First-principles data

1. CuCoNiW (#216): DFT (LDA) (remark: doubtful) DOS near E$_F$ (about ±0.2 eV) 1.210 states/eV per atom, largest atomic spin magnetic moment 0.000 μ_B
2. PdHf$_2$Cr (#225): DFT-r2SCAN heat of formation -0.17 eV atom⁻¹
3. CrB-type TaB: PET-MAD-S 1.6 (machine-learned potential) volume 11.2 A^3/atom [measured: volume 11.21 Å³/atom (diffraction)]
4. Ru$_5$Ir (#65), -1% biaxial strain in the (001) plane: TM DOS near E$_F$ (about ±0.2 eV) 0.987 states/eV per atom
5. Pt$_6$IrMn (#139), +2.4% biaxial strain in the (001) plane: PBEsol+DMFT long-time d-shell moment in the paramagnet (maximum over sites) 4.301 μ_B, largest instantaneous d-shell moment m$_{inst}$ 4.371 μ_B
6. Zn$_3$BaSi (#129): DFT-r2SCAN B$_0$ 46 GPa
7. Pt$_2$CoCr (#123), +4.5% biaxial strain in the (001) plane, other dimensions held: r2SCAN+SOC (remark: doubtful: the cells may be in different spin or electronic states, so their differences needn't come from the stated change) DOS near E$_F$ (about ±0.2 eV) 0.757 states/eV per atom, largest atomic spin magnetic moment 3.250 μ_B, largest magnitude of the atomic orbital moment μ$_L$ 0.058 μ_B
8. USiS (#129), +1.6% biaxial strain in the (001) plane: DFT (LDA) DOS near E$_F$ (about ±0.2 eV) 1.723 states/eV per atom, electron spin polarization in an energy window around E$_F$ 57.42 %, largest atomic spin magnetic moment 1.295 μ_B, strain-induced change in total energy 10.16 meV atom⁻¹, half-trace of the in-plane stress tensor (compression negative) 5.344 GPa